Computed values

IrV2C (R3m, #160)
functional: r2SCAN meta-GGA
G: 156 GPa
E: 398 GPa
Poisson's ratio σ: 0.27
theoretical density: 11.2 g/cm³
bulk modulus (K): 291 GPa
universal anisotropy index A^U: 0.12

WBa3O6 (P-1, #2)
functional: r2SCAN meta-GGA
G: 27.1 GPa
E: 73.5 GPa
Poisson's ratio σ: 0.35
theoretical density: 6.61 g/cm³
bulk modulus (K): 81.7 GPa
universal anisotropy index A^U: 2.3

NiCoHf4P2 (Pm, #6)
functional: r2SCAN meta-GGA
G: 101 GPa
E: 253 GPa
Poisson's ratio σ: 0.25
theoretical density: 11.5 g/cm³
bulk modulus (K): 169 GPa
universal anisotropy index A^U: 0.29

Mn2Mo3O8 (P63mc)
functional: r2SCAN+U
G: 63.6 GPa
E: 170 GPa
Poisson's ratio σ: 0.34
theoretical density: 5.82 g/cm³
bulk modulus (K): 170 GPa
universal anisotropy index A^U: 0.90
expt.: density = 5.75 g/cm³ (pycnometry)

PdMg3Ba (Pm-3m, #221)
functional: r2SCAN meta-GGA
G: 19.8 GPa
E: 50.8 GPa
Poisson's ratio σ: 0.28
theoretical density: 3.81 g/cm³
bulk modulus (K): 38.8 GPa
universal anisotropy index A^U: 0.74

Pt2Zn3Al (Fd-3m)
functional: r2SCAN meta-GGA
G: 41.8 GPa
E: 114 GPa
Poisson's ratio σ: 0.37
theoretical density: 11.1 g/cm³
bulk modulus (K): 141 GPa
universal anisotropy index A^U: 0.32

AlPtNiMg (F-43m, #216)
functional: r2SCAN meta-GGA
G: 37.3 GPa
E: 103 GPa
Poisson's ratio σ: 0.39
theoretical density: 9.21 g/cm³
bulk modulus (K): 153 GPa
universal anisotropy index A^U: 13

Ga4AgMg5 (P4/mmm, #123)
functional: r2SCAN meta-GGA
G: 11.6 GPa
E: 32.6 GPa
Poisson's ratio σ: 0.40
theoretical density: 4.56 g/cm³
bulk modulus (K): 56.6 GPa
universal anisotropy index A^U: 20

InAg6Mg5 (Immm, #71)
functional: r2SCAN meta-GGA
G: 31.3 GPa
E: 82.1 GPa
Poisson's ratio σ: 0.31
theoretical density: 6.70 g/cm³
bulk modulus (K): 73.6 GPa
universal anisotropy index A^U: 3.1

TlSmTe2 (R-3m)
functional: r2SCAN+rVV10
G: 21.3 GPa
E: 53.0 GPa
Poisson's ratio σ: 0.25
theoretical density: 7.22 g/cm³
bulk modulus (K): 35.0 GPa
universal anisotropy index A^U: 1.6
expt.: density = 7.08 g/cm³ (α-NaFeO2 type, X-ray density)

GaRh4ZrMg2 (P4/mmm, #123)
functional: r2SCAN meta-GGA
G: 79.1 GPa
E: 205 GPa
Poisson's ratio σ: 0.29
theoretical density: 8.61 g/cm³
bulk modulus (K): 167 GPa
universal anisotropy index A^U: 0.03

Co2SiO4 (Imma, #74)
functional: r2SCAN+U
G: 83.4 GPa
E: 218 GPa
Poisson's ratio σ: 0.31
theoretical density: 5.03 g/cm³
bulk modulus (K): 190 GPa
universal anisotropy index A^U: 0.07
expt.: density = 5.044 g/cm³ (β, wadsleyite type, X-ray density); Co2SiO4 (Pnma): Poisson's ratio = 0.317 (300 K, isotropic aggregate average, from elastic constants); Co2SiO4 (olivine, Pnma): shear modulus = 62 GPa (single crystal, 298 K, isotropic average); Co2SiO4 (spinel, Fd-3m): bulk modulus = 210 GPa (powder, static compression XRD)

Zr8O2N3 (C2/m, #12)
functional: r2SCAN meta-GGA
G: 109 GPa
E: 273 GPa
Poisson's ratio σ: 0.26
theoretical density: 6.92 g/cm³
bulk modulus (K): 186 GPa
universal anisotropy index A^U: 0.09

ZnY3C (Pnma, #62)
functional: r2SCAN meta-GGA
G: 42.0 GPa
E: 106 GPa
Poisson's ratio σ: 0.27
theoretical density: 5.03 g/cm³
bulk modulus (K): 75.9 GPa
universal anisotropy index A^U: 0.22

half-Heusler TiNiSn (F-43m)
functional: r2SCAN meta-GGA
G: 76.5 GPa
E: 194 GPa
Poisson's ratio σ: 0.26
theoretical density: 7.27 g/cm³
bulk modulus (K): 137 GPa
universal anisotropy index A^U: 0.02
expt.: shear modulus = 67.5 GPa (half-Heusler, isotropic polycrystal, printed as c44, RUS), Young's modulus = 171.6 GPa (half-Heusler, polycrystal, RUS), Poisson's ratio = 0.271 (half-Heusler, polycrystal, RUS), density = 7.14 g/cm³ (AgAsMg type, powder, X-ray density), bulk modulus = 124.9 GPa

Ag2La4O (I4/mmm, #139)
functional: r2SCAN meta-GGA
G: 19.2 GPa
E: 52.1 GPa
Poisson's ratio σ: 0.36
theoretical density: 6.78 g/cm³
bulk modulus (K): 61.7 GPa
universal anisotropy index A^U: 0.55